Simulation summary

Zr6ZnBi2 (#189) / PET-OMAD-S (machine-learned potential) / formation energy: -0.37 eV atom⁻¹
TaVGe (#189) / BLYP / N(E) within ~0.4 eV of EF: 0.660 states/eV per atom / spin polarisation near the Fermi level: -13.44 % / largest local spin magnetic moment μ_spin: 1.187 μB
Ca6Ag5PdAl9 (P1), far pair / PET-OMat-S (machine-learned potential) / pair interaction energy E_int (negative values indicate attraction): -0.014 eV
HfS2 (Fd-3m), neutral Hf vacancy, 24-atom cell / HSE06 (remark: doubtful: the cell, or its vacuum, may be too small for this result) / theoretical largest eigenvalue gap in the neighborhood of the Fermi level: 1.842 eV / theoretical E_gap (HOMO-LUMO): 1.842 eV [measured: undoped HfS2 (1T, CdI2-type, P-3m1): band gap = 1.99 eV (300 K, optical absorption)]
TaWMo2 (P4/mmm), neutral W-on-Mo antisite, 32-atom cell, from the pure elements / PET-MAD-S 1.6 (machine-learned potential) / ΔEf: 0.15 eV
CaNi2In2 (C2/m), (110) surface, 11.1 Å film / r2SCAN / vacuum work function: 4.14 eV
Ag2HfP2 (#12) / PET-OMat-S (machine-learned potential) / mean atomic volume: 18.4 Å³/atom
rhombohedral BaTiO3, Co-for-Ti substitution (CoTi), 1 in 9 / r2SCAN / total magnetization of the cell: 5 μB / largest local spin magnetic moment μ_spin: 3.108 μB
BaSbAsP (Cm) / HSE06 / mean interatomic distance between arsenic and its 2 nearest neighbouring atoms: 2.480 Å / mean interatomic distance between antimony and its 2 nearest neighbouring atoms: 2.576 Å
Mg6MnGa2 (#189) / PBEsol (remark: not the ground state) / magnetization M: 0.30 Bohr magnetons per atom
perovskite InCrO3 / HSE06 (remark: not the ground state) / mean atomic volume: 10.4 Å³/atom
Bi3InSe6(100) slab (#36), 11.5 Å film / r2SCAN / electron affinity χ: 3.71 eV
FeIr2 (C2/m), (100) surface, 14.0 Å film / HSE12s (remark: not the ground state) / magnetization M: 1.49 Bohr magnetons per atom
Fe3Pt(100) slab (#139), 5.5 Å film / HISS (remark: doubtful: the run may have ended in a false, metastable or unconverged electronic or spin state) / magnetization M: 2.56 Bohr magnetons per atom
Cs2HfCl4Br2(100) slab (#12), 19.1 Å film / WC / electron affinity χ: 2.40 eV
Pb4SnS2Se3 (#166) / PBEsol / B0: 56 GPa
full-Heusler TiMn2Al(110) slab, 4.2 Å film / PBEsol+DMFT / highest long-lived on-site d-electron moment in the paramagnetic (PM) phase: 2.633 μB / largest instantaneous d-electron local moment: 3.074 μB
WCrB(100) slab (#62), 8.8 Å film / PBEsol / surface formation energy: 3.74 J m⁻²
WMo3S2Se6 (#25), vanadium-for-Mo substitution (site 2 of 3), 1 in 6 / PBEsol (remark: doubtful: it includes the strain energy of another functional's geometry) / substitution energy E_sub: 0.03 eV
InGaWO6 (#113), neutral missing W atom (VW), 36-atom cell / PBEsol (remark: doubtful) / theoretical largest eigenvalue gap in the neighborhood of the Fermi level: 1.277 eV
VWAl(11-20) slab (#156), 8.7 Å film / PBEsol / N(E) within ~0.2 eV of EF: 0.979 states/eV per atom
TiNbNi(010) slab (#46), 12.1 Å film / r2SCAN / average nearest-neighbor distance: 2.507 Å / film thickness (nucleus to nucleus): 10.57 Å / smallest interatomic separation: 2.406 Å
rhombohedral Cr2Se3 (R-3), Co substituting for Cr (site 2 of 3), 25% Co / rSCAN / N(E) within ~0.4 eV of EF: 0.434 states/eV per atom / spin polarisation near the Fermi level: 41.37 % / total magnetization of the cell: 9.137 μB / largest local spin magnetic moment μ_spin: 3.127 μB
MgLa2HfO6 (R-3), (11-20) surface, 5.7 Å film / vdW-DF-C09 / electron affinity χ: 1.64 eV
Sc2AsS(11-20) slab (#166), 13.1 Å film / HSE06 (remark: doubtful: it includes the strain energy of another functional's geometry) / surface formation energy: 1.23 J m⁻²
SrCF (#12), B-for-C substitution (BC), 1 in 8 / r2SCAN / total magnetization of the cell: 1 μB / largest local spin magnetic moment μ_spin: 0.192 μB
Ba2ZrTiO6 (#99), Sb-for-Ti substitution (SbTi), 1 in 4 / PBEsol (remark: doubtful) / total magnetization of the cell: 0.355 μB / largest local spin magnetic moment μ_spin: 0.133 μB
ZrTiPdIn(110) slab (#99), 8.5 Å film / r2SCAN / surface formation energy: 1.43 J m⁻²
CsHSe (#160) / LDA (remark: doubtful: it relaxed to a cell whose proportions differ from the given one's by over 8%; without LO-TO splitting) / top zone-centre optical mode: 2246 cm^-1
Nb8CuRh7 (Fmmm), close pair / r2SCAN / shortest Cu–Cu distance: 2.828 Å
WPt5 (Cmmm) / r2SCAN / mean atomic volume: 15.3 Å³/atom
NaHoS2(10-10) slab (#166), 4.5 Å film / r2SCAN (remark: not the ground state; doubtful: the cell isn't fully relaxed) / magnetization M: 1.00 Bohr magnetons per atom